Computed values

crystal, space group, system, method, calculated smallest direct gap [eV], experiment
AgH4SbO4, P2/m, -, HSE06@PBE, 2.826, -
CdZnSSe, Pmm2, +2.25% biaxial strain in the (100) plane, HSE06@PBE, 1.661, "Cd0.5Zn0.5S0.5Se0.5 (wurtzite, P63mc): band gap 2.45 eV (film, 300 K, optical transmission)"
Sr2HfZrO6, Fm-3m, -, r2SCANh, 4.949, -
Mg2SeTe, R3m, -, HSE06@PBE, 2.510, -